DFT results

At the r2SCAN meta-GGA level, the C54 TiGe2(001) surface in Fddd (10.9 Å film) shows a WF of 4.17 eV.

According to DFT (PBE), the LaPtGe(110) surface in I41md (7.5 Å film) has a WF of 3.48 eV.

At the r2SCAN meta-GGA level, a (10-10)-oriented film of PtSn (about 7 Å thick, with Pb for the outermost Sn) (remark: doubtful) shows a WF of 3.99 eV.

At the DFT-LDA level, the (100) surface of ZrPtSi2 in Pmn21 (4.1 Å film) shows a WF of 4.71 eV.

According to DFT (PBEsol), the NbPt2(010) surface in Immm (7.9 Å film) has a WF of 4.71 eV.

According to DFT (PBEsol), the TiSi(110) surface in Fm-3m (10.7 Å film) has a WF of 4.48 eV.

According to WC, the (100) surface of CeRh2P2 in P4/nmm (4.1 Å film) has a WF of 4.21 eV.

According to DFT (PBE), the (100) surface of InBi in P4/nmm (14.7 Å film) has a WF of 4.04 eV.

At the DFT (PBEsol) level, the ordered Hf0.5Ti0.5Si(010) surface in P21/m (5.6 Å film) shows a WF of 3.80 eV.

According to DFT (PBEsol), the (001) surface of rock-salt SnAs in Fm-3m (17.2 Å film) has a WF of 4.37 eV.

According to DFT (PBEsol), a Cl atom occupying a S lattice site in a sheet of HfSnS2Se2 (12.5% Cl) has a WF of 5.51 eV.

According to DFT (PBEsol), the NbRh(110) surface in P4/mmm (6.0 Å film) has a WF of 4.52 eV.

According to r2SCAN meta-GGA, a Sb atom occupying a Sn lattice site in a sheet of TiSnSe4 (16.7% Sb) has a WF of 5.88 eV.

At the DFT (PBE) level, the (10-10) surface of TaGeC2 in P63mc (8.4 Å film) shows a WF of 4.08 eV.

At the PBE+D3(BJ) level, a two-dimensional crystal of WVS4 in C2/m (2 layers) shows a WF of 5.87 eV.

At the DFT (PBE) level, a two-dimensional crystal of 1T-VTe2 (3 layers) shows a WF of 4.55 eV. As measured, VTe2 (P-3m1) has a work function of 4.7 eV (film, 1 layer, (001) face, 300 K, synchrotron photoemission).